DFT results

Within WC, Si (Pm3̄m, cubic) (remark: doubtful) is found to have an average vF of 13.03 10⁵ m/s.

Within PBEsol+U, Sr₂CrTaO₆ (P4/mcc, tetragonal) (remark: not the ground state; doubtful: it includes the strain energy of another functional's geometry) is found to have a relative energy E_rel (reference: I4/m ordering) of 32.97 meV/atom.

Within DFT-PBEsol, NiMoH6 (R-3m) is found to have a Debye temperature from elastic constants of 548.8 K.

Within DFT-HSE06, LiAlSe₂ (Pmm2, orthorhombic) is found to have a computed Eg of 3.29 eV. As measured, LiAlSe2 (Pna21) has a band gap of 3.6 eV (powder, optical band gap).

Rh5Ge (C2/m) was studied in DFT-PBEsol, where its cell volume per atom equals 13.6 A^3/atom.

Within PET-OMAD-S (machine-learned potential), W₂Co₂NiRh (C2, monoclinic) (ε_biax = -1.6% in the (001) plane) is found to have an E(ε) − E(0) of 10.91 meV/atom and an average in-plane stress (σxx + σyy)/2 (tensile > 0) of -9.000 GPa.

Within MVS, Fe₂B (I4/mcm, tetragonal) is found to have a near-Fermi-level density of states (DOS, window half-width ≈ 0.2 eV) of 0.464 states/eV per atom, a spin polarization near the Fermi level of -57.14 % and a largest local spin magnetic moment μ_spin of 2.440 μ_B. Measurements on Fe2B (I4/mcm) find an ordered moment of 1.9 μB (tetragonal CuAl2-type, for Fe).

Within DFT-r2SCAN, Hg2Ge2TeSe (P21/m) is found to have a reflectance (589 nm) of 65.30 %, a n(589 nm) of 3.582, an Im(ñ) at 589 nm of 4.505, a n(193 nm) of 0.771 and an Im(ñ) at 193 nm of 1.785.

Mg₆S₅Se (C2/m, monoclinic) was studied in MACE-MPA-0 (machine-learned potential), where its cell volume per atom equals 18.2 A^3/atom.

Within DFT-r2SCAN, ZrHf4Co (P4/mmm) (-1.2% uniaxial strain along [001]) is found to have an a of 3.185 Å, a c-axis lattice parameter of 11.81 Å, a volumetric mass density of 11.97 g/cm^3, a nearest-neighbor distance averaged over all atoms of 2.920 Å, a d_min(Zr–first shell) of 3.185 Å and a distance from Zr to its farthest first-shell neighbor of 3.199 Å.

Ti₃MoAl₂ (Cmmm, orthorhombic) was studied in SevenNet-l3i5 (machine-learned potential) (remark: without LO-TO splitting), where its highest phonon wavenumber at q = 0 (without LO–TO splitting) equals 328 cm⁻¹.

TaWS₅ (C2/c, monoclinic) (pressurized to 1.5 GPa) was studied in mBEEF, where its near-Fermi-level density of states (DOS, window half-width ≈ 0.4 eV) equals 0.490 states/eV per atom.

Within CHGNet 0.3.0+D3(BJ) (machine-learned potential), K2SnAs2 (Ibam) (-0.8% uniaxial strain along [010]) is found to have an E(ε) − E(0) of 0.110 meV/atom and a uniaxial stress σ (positive in tension) of -0.143 GPa.

URh₂Ge₂ (I4/mmm, tetragonal) (+2.4% axial strain in the [100] direction) was studied in MACE-MPA-0 (machine-learned potential), where its E(ε) − E(0) equals 4.201 meV/atom and its uniaxial stress σ (positive in tension) equals 3.178 GPa.

Within MACE-MPA-0 (machine-learned potential), Hf₅Bi₄ (I4/m, tetragonal) (ε_biax = -0.8% in the (001) plane) is found to have a cell volume per atom of 25.8 A^3/atom.

Within BLYP, ordered Ba₀.₂₅Ca₀.₇₅Te (Cmmm, orthorhombic) is found to have a B0 of 37 GPa.